DFT results

Cu with 0.2% Nb, 200 nm grains and Σ5(100) twist boundaries
functional: PBE with saddles
in-grain solute concentration cg: 0.164 at%
segregation energy (E_segr): -0.620 eV
common logarithm of the failure time tf in hours: 3.97

PbNbSe2 in P-6m2
functional: r2SCAN+rVV10
net magnetic moment μ: 0.00 μ_B/atom

rocksalt hafnium nitride
functional: PBE
calculated band-gap energy: 0.00 eV
lab value: band gap = 0 eV (a metal, no gap)

KAlF4 in P4/mbm
functional: r2SCAN
average volume per atom: 13.0 Å3/atom
lab value: volume = 13.05 Å³/atom (diffraction)